Calculated properties

DFT (PBE) run on (11-20)-oriented CuInPI surface (R3m), film thickness 10.3 Å finished: computed band gap = 0.95 eV
optB86b-vdW run on ordered GeS0.5Se0.5 (P21/m) finished: computed band gap = 1.12 eV; vs experiment: GeS0.5Se0.5 (alloy, Pnma): band gap = 1.38 eV (polarised absorption and photoreflectance)
DFT (PBE) run on (11-20)-oriented w-BN surface (P63mc), film thickness 7.6 Å finished: computed band gap = 3.96 eV; vs experiment: bulk BN (hexagonal, P63/mmc): band gap = 6.4 eV (approximate)
r2SCAN+rVV10 run on (11-20)-oriented Ti4CrFe2Ni surface (R3m), film thickness 8.5 Å (remark: doubtful) finished: computed band gap = 0.00 eV
HSE06@PBE run on ZrSSe (P3m1), isolated sheet, thickness of 5 layers (remark: doubtful: the k-mesh, or the interpolation on it, may be too coarse) finished: computed band gap = 1.19 eV; vs experiment: ZrSSe (P-3m1): band gap = 1.46 eV (single crystal, n-type, approximate)
revPBE run on (11-20)-oriented ZnSnCTe surface (R3m), film thickness 7.6 Å finished: computed band gap = 0.47 eV
HSE06+D3(BJ)-ATM run on AuCl (I41/amd) finished: computed band gap = 2.32 eV
PBE+D3(BJ) run on (11-20)-oriented SrCu2Ga surface (R-3m), film thickness 8.5 Å finished: computed band gap = 0.00 eV
DFT (PBEsol) run on WO2, (110)-cut slab, roughly 10 Å in thickness, outermost O sites occupied by S finished: computed band gap = 0.00 eV
PBE+D3 run on (110)-oriented zircon-type LuPO4 surface, film thickness 7.2 Å finished: computed band gap = 4.56 eV; vs experiment: bulk LuPO4 (I41/amd): band gap = 8.27 eV (approximate value)
DFT (PBEsol) run on (010)-oriented Li2FeCoO4 surface (C2/m), film thickness 4.2 Å finished: computed band gap = 0.00 eV
PBE+SOC run on (11-20)-oriented ordered Ta0.5Nb0.5C surface (P-6m2), film thickness 3.7 Å finished: computed band gap = 0.00 eV